DFT results

| compound | symmetry | case | method | remark | result |
|---|---|---|---|---|---|
| praseodymium neodymium telluride (PrNdTe2) | R-3m, rhombohedral | - | the Hubbard-I limit (on PBEsol, with multiplets scaled to measurement) | - | f-ion oxidation state (Hubbard-I) 3; energy to transfer an electron from the valence band to the f shell (Hubbard-I) 1.2 eV |
| Cs2Pt | P63/mmc | - | HSE06+D3 | - | calculated direct band gap 2.31 eV; ρ 6.14 g/cm^3; ΔE vs. competing phases 229 meV/atom |
| monoclinic aluminium niobate | - | - | r2SCAN meta-GGA | without LO-TO splitting | maximum zone-center phonon frequency (no LO-TO splitting) 934 cm-1 |
| Ba3 O15 Rb2 Ta2 W2 | P-3m1, trigonal | - | r2SCAN meta-GGA | - | volume per atom 14 A^3/atom |
| B6 C6 Li1 Mg1 Na2 | P312, trigonal | - | r2SCAN meta-GGA | - | volume per atom 10 A^3/atom |
| Ag1 Cu1 Ga2 Se2 Te2 | C2, monoclinic | (12-1) facet | r²SCAN+rVV10 | - | surface energy γ 0.5 J m⁻² |
| Fe1 O8 Sb1 Sn2 | P2, monoclinic | - | Boltzmann equation in the hybrid HSE06 | - | coherence fraction κ_C/κ_L at room temperature (HSE06, BTE) 1.44 %; average phonon linewidth-to-frequency ratio at room temperature from the Boltzmann transport equation with HSE06 0.92 % |
| ordered Nb3Sn0.25Ge0.75 | R-3c, rhombohedral | - | r2SCAN meta-GGA | - | volume per atom 17 A^3/atom |